DFT results

| compound | symmetry | system | method | remark | result | measured |
|---|---|---|---|---|---|---|
| Ba₃Au(11-20) | R-3m, No. 166 | thickness t = 6.9 Å | r2SCAN | - | work function 2.4 eV | - |
| Zn2GeO4 | R-3 | - | AM05+U | doubtful | hole mass (harmonic mean over directions) 4.466 m_e | - |
| spinel GeCu2O4 | I41/amd | - | r2SCAN | - | lattice constant a 5.571 Å | a = 5.594, c = 9.362 Å (50 K, neutron powder diffraction) |
| NiPdTl12 | I4/mmm | - | r2SCAN | - | density of states within about 0.4 eV of the Fermi level 0.490 states/eV per atom | - |
| Sr2Ni4SnSb3 | P-4m2 | neutral Sn-on-Ni antisite (site 1 of 3), 30-atom cell | r2SCAN | - | mean outward shift of the defect site's first shell of neighbours 0.260 Å; largest shift of a host atom 0.262 Å | - |
| HfZr3V4C6N2 | Pm | - | PBEsol | - | formation energy -0.9 eV/atom | - |
| Rb₂PtBr₂I₄ | I4/mmm, No. 139 | Se_Br, substituted fraction x = 1/8 | AM05 | doubtful: the cell's symmetry or starting geometry may have kept it from a lower structure | calculated widest gap near the Fermi level 0.306 eV; calculated gap between filled and empty levels 0.000 eV | - |
| HgPH₃ | P2₁/m, No. 11 | two-dimensional (2D) nanosheet, 2-layer stack | HSE06 | - | ionization energy 5.3 eV | - |
| ScNi₂Al(110) | Fm-3m, No. 225 | thickness t = 4.2 Å | r2SCAN | - | work function 3.5 eV | - |
| HfZr₂S₆ | R-3, No. 148 | two-dimensional (2D) nanosheet, number of layers: 1 | optB88-vdW | - | ionization energy 6.7 eV | - |
| Cu₃PSSe₃ | Cm, No. 8 | Te_Se (site 1 of 2), substituted fraction x = 1/12 | r2SCAN | - | substitution energy 0.5 eV | - |
| zinc-blende Si₀.₅Ge₀.₅ | - | vanadium-on-Si substitution, substituted fraction x = 1/27 | r2SCAN | - | lattice constant a 5.555 Å; mean distance from the doped site to its 4 nearest neighbours 2.451 Å; change in volume per atom 0.552 % | - |